rhombohedral Ca₂RuAgO₆ in R3 by hybrid DFT (HSE06) -> calculated widest band gap in the vicinity of the Fermi level 1.125 eV, calculated energy of the lowest unoccupied state relative to the highest occupied state 1.125 eV, largest local spin magnetic moment μ_spin 1.553 μ_B
MgAl2O4 in Cmcm, C substituting for O (next to 3 Al), 6.25% C by DD-RSH-CAM (remark: doubtful) -> calculated widest band gap in the vicinity of the Fermi level 3.872 eV
rhombohedral ordered Cd₀.₈Zn₀.₂O in R3m, gallium-for-zinc substitution, 1 out of 4 by hybrid DFT (HSE06) -> calculated widest band gap in the vicinity of the Fermi level 0.710 eV, calculated energy of the lowest unoccupied state relative to the highest occupied state 0.000 eV; vs experiment: Cd0.8Zn0.2O (alloy, Fm-3m): optical gap = 2.52 eV (film, Optical gap)
BaMnZnF6 in P312, neutral F vacancy, 27-atom cell by DFT (r2SCAN) -> calculated widest band gap in the vicinity of the Fermi level 1.199 eV, calculated energy of the lowest unoccupied state relative to the highest occupied state 1.199 eV
LiNbIrAl in F-43m, neutral Li-on-Ir antisite, 32-atom cell by hybrid DFT (HSE06) -> calculated widest band gap in the vicinity of the Fermi level 0.396 eV, calculated energy of the lowest unoccupied state relative to the highest occupied state 0.000 eV
tetragonal Sr₅Cu₂O₈ in I4/mmm, neutral interstitial copper, periodic cell with 45 atoms by PBE0 -> calculated widest band gap in the vicinity of the Fermi level 2.099 eV, calculated energy of the lowest unoccupied state relative to the highest occupied state 2.099 eV, net magnetic moment of the simulation cell (spin only) 1 μ_B, largest local spin magnetic moment μ_spin 0.653 μ_B
monoclinic Ga₈P₂As₃Sb₃ in Pm by hybrid DFT (HSE06) -> calculated widest band gap in the vicinity of the Fermi level 0.358 eV, calculated energy of the lowest unoccupied state relative to the highest occupied state 0.358 eV
wolframite-type nickel molybdate in P2/c by r2SCAN+rVV10 (remark: not the ground state) -> calculated widest band gap in the vicinity of the Fermi level 1.265 eV, calculated energy of the lowest unoccupied state relative to the highest occupied state 1.265 eV; vs experiment: band gap = 1.7 eV (polycrystal, 295 K, optical reflectance edge)
PbGe4O9 in C2 by hybrid DFT (HSE06) -> calculated widest band gap in the vicinity of the Fermi level 5.332 eV, calculated energy of the lowest unoccupied state relative to the highest occupied state 5.332 eV
ZnSnPAs in I212121 by GAM -> calculated widest band gap in the vicinity of the Fermi level 0.419 eV, calculated energy of the lowest unoccupied state relative to the highest occupied state 0.419 eV
SrGeP2O8 in C2/m, Ga substituting for Ge, 1 in 4 by hybrid DFT (HSE06) -> calculated widest band gap in the vicinity of the Fermi level 6.338 eV, calculated energy of the lowest unoccupied state relative to the highest occupied state 0.000 eV
wurtzite InAs in P63mc, Ta substituting for In, 1 in 18 by HSE12 (remark: doubtful: a hybrid seldom loses a moment, so this one has probably kept a false state from its start) -> calculated widest band gap in the vicinity of the Fermi level 0.804 eV, net magnetic moment of the simulation cell (spin only) 0.000 μ_B, largest local spin magnetic moment μ_spin 0.000 μ_B; vs experiment: InAs (wurtzite, P63mc): band gap = 0.44 eV (nanostructure, 300 K, polarized photocurrent spectroscopy)
rhombohedral ScGa₃Al₂N₆ in R3 by hybrid DFT (HSE06) -> calculated widest band gap in the vicinity of the Fermi level 3.971 eV, calculated energy of the lowest unoccupied state relative to the highest occupied state 3.971 eV
GeSb4Se7 in P-3m1 by hybrid DFT (HSE06) -> calculated widest band gap in the vicinity of the Fermi level 0.371 eV, calculated energy of the lowest unoccupied state relative to the highest occupied state 0.371 eV
orthorhombic NaTl₃Br₄ in Cmmm, tellurium-for-bromine substitution (next to 2 Na and 4 Tl), 25% Te doping by DSH -> calculated widest band gap in the vicinity of the Fermi level 1.690 eV, calculated energy of the lowest unoccupied state relative to the highest occupied state 0.000 eV
monoclinic Cd₂Zn₂Se₃Te in Pm, neutral lithium interstitial defect, periodic cell with 32 atoms by hybrid DFT (HSE06) -> calculated widest band gap in the vicinity of the Fermi level 1.574 eV, calculated energy of the lowest unoccupied state relative to the highest occupied state 0.000 eV
rhombohedral LiInPb₂O₆ in R3 by hybrid DFT (HSE06) -> calculated widest band gap in the vicinity of the Fermi level 1.635 eV, calculated energy of the lowest unoccupied state relative to the highest occupied state 1.635 eV
TlSe-type KInS₂, neutral hydrogen interstitial defect, periodic cell with 32 atoms by hybrid DFT (HSE06) -> calculated widest band gap in the vicinity of the Fermi level 2.802 eV, calculated energy of the lowest unoccupied state relative to the highest occupied state 0.000 eV
triclinic AlSeO₄F in P1̄ by hybrid DFT (HSE06) -> calculated widest band gap in the vicinity of the Fermi level 5.904 eV, calculated energy of the lowest unoccupied state relative to the highest occupied state 5.904 eV
monoclinic RuPS in P2₁/c by hybrid DFT (HSE06) -> calculated widest band gap in the vicinity of the Fermi level 1.336 eV, calculated energy of the lowest unoccupied state relative to the highest occupied state 1.336 eV
monoclinic TiS₃ (titanium trisulfide) in P2₁/m by rVV10 -> calculated widest band gap in the vicinity of the Fermi level 0.315 eV, calculated energy of the lowest unoccupied state relative to the highest occupied state 0.315 eV; vs experiment: optical gap = 1.07 eV (at an unstated temperature, from the photocurrent's spectrum, on interconnected ribbons)
hexagonal perovskite Ba₅Ta₄O₁₅, gold-for-tantalum substitution (3-fold site), 1 out of 4 by DFT-PBEsol -> calculated widest band gap in the vicinity of the Fermi level 1.441 eV, calculated energy of the lowest unoccupied state relative to the highest occupied state 1.441 eV; vs experiment: undoped Ba5Ta4O15 (hexagonal layered perovskite, P-3m1): optical gap = 3.97 eV (powder, 298 K, UV-vis diffuse reflectance)
rhombohedral Cs₃K₂AgSb₂ in R3̄m, cadmium-for-silver substitution, 1 out of 4 by hybrid DFT (HSE06) -> calculated widest band gap in the vicinity of the Fermi level 1.137 eV, largest local spin magnetic moment μ_spin 0.031 μ_B
triclinic Ag₂ZnSnS₃Te in P1, arsenic-for-sulfur substitution (site 2 of 2), 1 out of 15 by DFT (r2SCAN) -> calculated widest band gap in the vicinity of the Fermi level 0.300 eV, calculated energy of the lowest unoccupied state relative to the highest occupied state 0.000 eV